Computed values

## SiO2 in I41/amd, no. 141
DFT-PBEsol results
volume: 8.8 Å³ per atom
experiment: SiO2 (P3221): volume = 12.54 Å³/atom (diffraction)

## gamma-GaSe in R3m, no. 160
r2SCAN+D3(BJ)-ATM results
volume: 24.7 Å³ per atom
experiment: GaSe (P63/mmc): volume = 24.24 Å³/atom (diffraction)

## ordered InP0.75As0.25 in Cm, no. 8
DFT (r2SCAN) results
volume: 26.4 Å³ per atom

## Zr2Hf4SiGeO16 in P-4m2, no. 115
PET-OMat-S (machine-learned potential) results
volume: 12.4 Å³ per atom

## Ti2AlC MAX phase in P63/mmc
PET-OMAD-S (machine-learned potential) results
volume: 13.6 Å³ per atom

## WMoGe2Si2 in Amm2, +1% biaxial strain in the (001) plane
PET-MAD-S 1.6 (machine-learned potential) results
volume: 14.4 Å³ per atom

## Ti2AgYO6 in I-42m, no. 121
DFT (LDA) results
volume: 10.7 Å³ per atom

## Sn7C in Cm, no. 8
DFT-PBE results
volume: 31.2 Å³ per atom